Task: estimate the PBEsol+D3(BJ) result for K1 N2 O8 Sb1 in R-3.
Answer: calculated lowest direct band-gap energy E_dir 2.309 eV

Task: estimate the GGA-PBE result for Al1 Fe8 Ta3 in P3m1.
Answer: length of lattice vector a 4.767 Å and c-axis lattice parameter 7.815 Å

Q: What does rVV10 give for As1 Bi2 Cl2 Cu2 N1 in R3m (at 1.5 GPa)?
A: The length of lattice vector a is 3.455 Å, the c-axis lattice parameter is 46.83 Å, the density ρ is 7.254 g/cc, the mean nearest-neighbour distance is 2.446 Å and the average distance from the As site to its 3 nearest neighbors is 2.446 Å.

Q: What does r²SCAN+rVV10 give for Se4 Sn1 W1 in P2/m (remark: doubtful: it includes the strain energy of another functional's geometry)?
A: The enthalpy of formation is -0.32 eV/atom.

Task: estimate the GGA-PBE result for Fe1 Li3 N2 in Ibam.
Answer: length of lattice vector a 4.798 Å, unit-cell parameter b 9.508 Å, c-axis lattice parameter 4.657 Å, density ρ 3.273 g/cc, mean nearest-neighbour distance 1.995 Å and shortest bond length from N to its first coordination sphere 1.911 Å
Experiment gives Fe1 Li3 N2 (Ibam) a = 4.872, b = 9.677, c = 4.792 Å (powder, X-ray diffraction, on the paper's own axes).

Q: What does HSE06@PBE give for a sheet of HfZrSe4?
A: The E_vac − E_VBM is 5.88 eV.

Task: estimate the r²SCAN result for TiSiC2 in P-4m2.
Answer: enthalpy of formation -0.19 eV/atom

Q: What does PBE+D3(BJ) give for In1 Na1 in Pm-3m?
A: The enthalpy of formation is -0.10 eV/atom.

Task: estimate the SevenNet-l3i5 (machine-learned potential) result for Hg3 Li1 O2 in R-3m.
Answer: frequency of the lowest Γ-point optical mode (negative values denote imaginary frequencies) -321.2 cm-1

Task: estimate the SCAN result for Br1 F1 Pb1 in P4/nmm (on the lattice of PbFCl).
Answer: conduction-band effective mass 0.40 m_e

Task: estimate the LDA result for TaNbO5 in Pmn21 (+1.5% biaxial strain in the (001) plane).
Answer: mean atomic volume 13.8 A^3/atom

Task: estimate the GGA-PBE result for As1 Hg2 Na4 Sb1 in Amm2.
Answer: mean atomic volume 26.7 A^3/atom

Task: estimate the GGA-PBEsol result for Ge1 Mg4 N8 Si2 Sn1 in P1 (+2% uniaxial strain along [001]).
Answer: harmonic average of the effective mass of holes over crystal directions 1.716 m_e, E_strain 2.591 meV/atom and uniaxial stress σ (positive in tension) 3.508 GPa

Task: estimate the GGA-PBEsol result for sobolevskite (PdBi) (on the lattice of PdTe) (remark: without LO-TO splitting).
Answer: highest phonon wavenumber at q = 0 (without LO–TO splitting) 200 cm-1

Q: What does GGA-PBEsol give for Hg6SSe5 in P3m1?
A: The mean atomic volume is 28.3 A^3/atom.

Task: estimate the GGA-PBEsol result for Pd3Ni5 in Pm (-1.2% biaxial strain in the (001) plane).
Answer: mean atomic volume 12.0 A^3/atom